DFT results

PBEsol+D3(BJ) predicts that a lead-for-arsenic substitution (Pb$_\text{As}$) in a sheet of AsP$_3$ (substitution level 1/12) (remark: doubtful: it includes the strain energy of another functional's geometry) has a substitutional energy of 1.04 eV. HSEsol predicts that a nanosheet of InSnSbTe$_4$ (R3m) (1 ML) (remark: doubtful) has an ionization potential of 5.47 eV. PBEsol predicts that Zr substituting for La in La3YO6 (R-3) (1 in 12) has a cell spin magnetic moment of 1 μB and a largest local spin magnetic moment μ$_{spin}$ of 0.057 μB. PET-OMat-S (machine-learned potential) predicts that a germanium-for-antimony substitution (Ge$_\text{Sb}$) (4-fold site) in Ni$_4$IrCa$_2$Sb$_3$ (C222) (substitution level 1/9) has a substitutional energy of -0.06 eV. HSE06 gives the (10-10) surface of SrLa2 (P-3m1) (9.8 Å film) a calculated VBM–CBM gap of 0.00 eV. HSE06 predicts that a neutral missing platinum atom (Va$_\text{Pt}$) (site 1 of 5) in Pt$_{14}$MoV (P4/mmm) (32-atom cell, μ$_i$ = μ$_i$(pure element)) (remark: doubtful: it includes the strain energy of another functional's geometry) has an E$_{form}$ of 1.36 eV. HSE06 predicts that ordered Ba0.5Ca0.5Zn2O3 (C2/m) has a mean separation ⟨d⟩ between barium and its 8 closest neighbors of 2.729 Å and a mean separation ⟨d⟩ between calcium and its 8 closest neighbors of 2.687 Å. HSE06 predicts that a sulfur-for-chlorine substitution (S$_\text{Cl}$) in elpasolite cesium sodium bismuth chloride (substitution level 1/18) has a calculated widest DOS gap near the Fermi level E$_F$ of 3.663 eV, a cell spin magnetic moment of 1 μB and a largest local spin magnetic moment μ$_{spin}$ of 0.781 μB. In the lab, undoped Cs2NaBiCl6 (Fm-3m) shows an optical gap of 3.1 eV (powder, diffuse reflectance).